Computed values

* Rb2InAlSn4 [P21]: r2SCAN V/N 32.1 Å3/atom
* Ac2Te3S2 [C2, #5]: r2SCAN V/N 35.7 Å3/atom
* BaThO3 [Pnma]: r2SCAN V/N 18.3 Å3/atom; vs observed: BaThO3 (Pm-3m): volume 17.98 Å³/atom (diffraction)
* LuCu2InTe4 [I-4, #82]: r2SCAN V/N 31.2 Å3/atom
* HoAl3 [R-3m]: r2SCAN V/N 18.9 Å3/atom
* Rb2BeI4 [P2_1/m, #11]: r2SCAN+rVV10 V/N 40.2 Å3/atom
* Be2Si [Fm-3m]: PBEsol V/N 12.1 Å3/atom
* HgIn2SnP4 [I-4, #82]: HSE06 V/N 25.5 Å3/atom
* WC-type VN: r2SCAN V/N 8.5 Å3/atom; vs observed: VN (Fm-3m): volume 8.79 Å³/atom (diffraction)
* HfTi2O6 [I4_1/amd, #141]: r2SCAN+rVV10 V/N 12.2 Å3/atom
* TlCuCd2Sb2Se6 [I-42m, #121]: r2SCAN V/N 28.5 Å3/atom
* CuZnSe2 [P3m1]: r2SCAN V/N 21.5 Å3/atom
* ScAl2C2 [P-3m1, #164]: PBEsol V/N 11.5 Å3/atom
* ErGaO3 [Pnma]: r2SCAN V/N 10.8 Å3/atom
* LiBa2Bi [Fm-3m]: r2SCANh V/N 39.3 Å3/atom
* K3Cu5Se5 [Cmcm, #63]: r2SCAN+rVV10 V/N 26.9 Å3/atom
* rock salt HfC: r2SCAN+rVV10 V/N 12.4 Å3/atom
* LiInSiS4 [Imma]: r2SCAN+rVV10 V/N 18.9 Å3/atom
* ZnMnSe2 [P-4m2, #115]: HSE06 V/N 24.5 Å3/atom
* ordered In1.5Al0.5O3 [R-3, #148]: HSE06 V/N 11.8 Å3/atom
* CaSc7O4 [R3m, #160]: r2SCAN V/N 16.0 Å3/atom
* Al7BN8 [P3m1, #156]: r2SCAN V/N 9.8 Å3/atom
* Li4In11Sb [I4/mmm, #139]: r2SCAN+rVV10 V/N 22.9 Å3/atom
* Li3Ag3PbBr8 [R3m, #160]: r2SCAN+rVV10 V/N 24.3 Å3/atom
* CuAsTeSe [Pnma]: HSEsol V/N 23.9 Å3/atom
* Cd3In2Si2P4S4 [P-4, #81]: r2SCAN V/N 23.5 Å3/atom
* Ca2TaNbN4 [P2/m, #10]: r2SCAN V/N 12.1 Å3/atom
* Cs2Cl [P4/nmm]: vdW-DF3-opt2 V/N 59.3 Å3/atom
* NaThAgAs2 [P3m1, #156]: r2SCAN V/N 25.1 Å3/atom
* NbPTe [Immm]: r2SCAN+rVV10 V/N 19.9 Å3/atom
* AgZn2InTe4 [I-42m]: r2SCAN+rVV10 V/N 30.8 Å3/atom
* NF3 [I23, #197]: r2SCAN+rVV10 V/N 16.3 Å3/atom